Simulation summary

Ni1 P4 Si3 [P-43m, cubic], temperature: 300
functional: Boltzmann equation in r²SCAN
orientationally averaged κ_lat at 300 K from r2SCAN: 49.1 W/mK
experiment: Ni1 P4 Si3 (I-42m): thermal conductivity = 10 W/(m K) (polycrystal, 300 K, PPMS thermal transport option)

Be2 O4 Ti1 [P21212, orthorhombic], temperature: 300
functional: Boltzmann equation in r²SCAN
orientationally averaged κ_lat at 300 K from r2SCAN: 12.5 W/mK

Al3 Cl1 O12 Si3 Tl4 [P-43n, cubic], temperature: 300
functional: Boltzmann equation in r²SCAN
orientationally averaged κ_lat at 300 K from r2SCAN: 1.38 W/mK
r2SCAN BTE phonon thermal conductivity κph in the direction of poorest heat conduction at 300 K: 1.38 W/mK
r2SCAN Boltzmann-transport lattice thermal conductivity anisotropy (highest/lowest direction) at 300 K: 1.00
mean fractional phonon linewidth at T = 300 K from r²SCAN Boltzmann transport calculations: 3.4 %
coherence fraction κC/(κP + κC) at 300 K from r2SCAN BTE calculations: 39 %

RbAsO2 [I-4], temperature: 300
functional: Boltzmann equation in r²SCAN
orientationally averaged κ_lat at 300 K from r2SCAN: 0.63 W/mK

Na1 O2 Ta1 [R3m, rhombohedral], temperature: 300
functional: Boltzmann equation in r²SCAN
orientationally averaged κ_lat at 300 K from r2SCAN: 40.0 W/mK

Li2WO4-I, temperature: 300
functional: Boltzmann equation in r²SCAN
orientationally averaged κ_lat at 300 K from r2SCAN: 3.4 W/mK
r2SCAN BTE phonon thermal conductivity κph in the direction of poorest heat conduction at 300 K: 3.08 W/mK
r2SCAN Boltzmann-transport lattice thermal conductivity anisotropy (highest/lowest direction) at 300 K: 1.28
mean fractional phonon linewidth at T = 300 K from r²SCAN Boltzmann transport calculations: 2.1 %
coherence fraction κC/(κP + κC) at 300 K from r2SCAN BTE calculations: 12 %

F8 Li2 Sr1 Zr1 [I-4, tetragonal]
functional: Boltzmann equation in r²SCAN
orientationally averaged κ_lat at 300 K from r2SCAN: 2.54 W/mK

H-LaBO3 [P21/m], temperature: 300
functional: Boltzmann equation in r²SCAN
orientationally averaged κ_lat at 300 K from r2SCAN: 2.48 W/mK

Ba1 O5 Te2 [P2/c, monoclinic], temperature: 300
functional: Boltzmann equation in r²SCAN
orientationally averaged κ_lat at 300 K from r2SCAN: 1.94 W/mK
r2SCAN BTE phonon thermal conductivity κph in the direction of poorest heat conduction at 300 K: 1.40 W/mK
r2SCAN Boltzmann-transport lattice thermal conductivity anisotropy (highest/lowest direction) at 300 K: 2.04
mean fractional phonon linewidth at T = 300 K from r²SCAN Boltzmann transport calculations: 3.2 %
coherence fraction κC/(κP + κC) at 300 K from r2SCAN BTE calculations: 15 %

kesterite-type Cu2ZnGeS4, temperature: 300
functional: Boltzmann equation in r²SCAN
orientationally averaged κ_lat at 300 K from r2SCAN: 8.6 W/mK
r2SCAN BTE phonon thermal conductivity κph in the direction of poorest heat conduction at 300 K: 8.51 W/mK
r2SCAN Boltzmann-transport lattice thermal conductivity anisotropy (highest/lowest direction) at 300 K: 1.01
mean fractional phonon linewidth at T = 300 K from r²SCAN Boltzmann transport calculations: 2.9 %
coherence fraction κC/(κP + κC) at 300 K from r2SCAN BTE calculations: 2 %

As1 Cu1 Sr1 [P63/mmc, hexagonal], temperature: 300
functional: Boltzmann equation in r²SCAN
orientationally averaged κ_lat at 300 K from r2SCAN: 5.42 W/mK

PtO2 [Pnma], temperature: 300
functional: Boltzmann equation in r²SCAN
orientationally averaged κ_lat at 300 K from r2SCAN: 132.6 W/mK